First-principles data

[RPA@r²SCAN] LiCsSO4 (space group No. 216): formation energy per atom = -2.1 eV per atom
[DFT-LDA] TlLiBr2 (space group No. 63): formation energy per atom = -1.4 eV per atom
[DFT-LDA] AlCs2F5 (space group No. 123): calculated smallest valence-to-conduction band gap at the same k-point = 6.505 eV
[DFT (PBEsol)] Ta2HfGe2Si4 (space group No. 21) (remark: without LO-TO splitting): highest-frequency Γ mode without LO–TO splitting = 394 cm^-1
[rev-vdW-DF2] Ag4ScZr3 (space group No. 107) (remark: doubtful: it includes the strain energy of another functional's geometry): formation energy per atom = -0.2 eV per atom
[HSE06 hybrid DFT] Li4OI2 (space group I4/mmm), on the lattice of Li4OBr2: calculated band-gap energy = 5.4 eV
[r2SCAN meta-GGA] NiCu5Pt2 (space group No. 139), -2% (100) biaxial strain (remark: without LO-TO splitting): highest-frequency Γ mode without LO–TO splitting = 278 cm^-1
[DFT (PBEsol)] Pt2Cu (space group C2/c): ρ(300 K) = 21 μΩ·cm
[r2SCAN meta-GGA] HfSc3Sb2C2 (space group No. 156): DOS near E_F (about ±0.2 eV) = 0.462 states/eV per atom
[HSE06 hybrid DFT] La2NiPtZn (space group Cm): volume = 22 Å^3/atom
[DFT (PBEsol)] Al7AuLa2 (space group No. 115), same cell size and shape as Sr2AuAl7: calculated band-gap energy = 0.0 eV
[optB88-vdW] 1T-PtS2 (space group No. 164), +1.5% (10-10) biaxial strain: energy difference ΔE with respect to the unstrained lattice = 2.913 meV/atom, average in-plane stress (σ_xx + σ_yy)/2 (tensile > 0) = 1.581 GPa
[DFT (PBEsol)] SnBaSSe (space group No. 25): volume = 31 Å^3/atom
[DFT (PBEsol)] CdCaSi (space group No. 194): elastic stiffness coefficient c33 = 41.30 GPa, elastic stiffness coefficient c44 = 39.53 GPa, Poisson's ratio from the Hill-averaged bulk and shear moduli = 0.221, longitudinal sound speed in the polycrystalline material = 4.644 km s⁻¹, S-wave velocity of the polycrystalline material = 2.781 km s⁻¹, Debye temperature (elastic) = 324.8 K
[DFT (PBEsol)] K2S2O5 (space group No. 11), biaxially strained by -2.25% in the (001) plane, cell otherwise fixed: lowest optical phonon frequency at Γ (imaginary shown as negative) = 53.51 cm^-1
[r2SCAN meta-GGA] AlK3P2 (space group No. 72), +1.6% (001) biaxial strain: lowest optical phonon frequency at Γ (imaginary shown as negative) = 63.54 cm^-1
[r2SCAN meta-GGA] CuIn2SnBi (space group P3m1): volume = 26 Å^3/atom
[HSE06+D3(BJ)] ZrSe2I2 (space group No. 12), +1% (001) biaxial strain: volume = 31 Å^3/atom
[DFT (PBEsol)] AuCsO2 (space group No. 12) (remark: doubtful): static k value = 9
[r2SCAN meta-GGA] AgCo2Zr2 (space group No. 71): volume = 17 Å^3/atom
[DFT (PBEsol)] TiSiC2 (space group No. 186) (remark: without LO-TO splitting): highest-frequency Γ mode without LO–TO splitting = 792 cm^-1
[r2SCAN meta-GGA] AuNbZr2 (space group No. 123): volume = 20 Å^3/atom
[DFT (PBEsol)] SnIn2MgS4 (space group No. 121): volume = 24 Å^3/atom
[DFT (PBEsol)] CuAl2-type NiZr2: formation energy per atom = -0.4 eV per atom [measured: formation enthalpy -112 kJ/mol (powder, calorimetry)]